DFT results

We ran PET-OMAD-S (machine-learned potential) on Au2In3Sn (R3m, rhombohedral) (+1.5% uniaxial strain parallel to [1-100]) and found that its mean atomic volume is 23.7 A^3/atom.
When 1T-HfS2 (P-3m1, trigonal) is calculated with PBE+D3(BJ), the mean atomic volume is 21.5 A^3/atom.
We ran PBE on CrGa4 (C2/m, monoclinic) (biaxial ε∥ = +1%, (001) plane) and found that its mean atomic volume is 16.3 A^3/atom.
We ran PET-MAD-S 1.6 (machine-learned potential) on zinc-blende HfN (biaxial ε∥ = +2.4%, (001) plane) and found that its mean atomic volume is 15.0 A^3/atom. Measurements on unstrained HfN (Fm-3m) find a volume of 11.53 Å³/atom (diffraction).